crystal & space group & functional & remark & E$_{f}$ [eV/atom] & experiment \\
\hline
Mg$_{2}$Ni & #225 & LAK & doubtful: it includes the strain energy of another functional's geometry & 0.21 & Mg2Ni (P6222): formation enthalpy -39.57 kJ/mol, or -0.1367 eV/atom (calorimetry) \\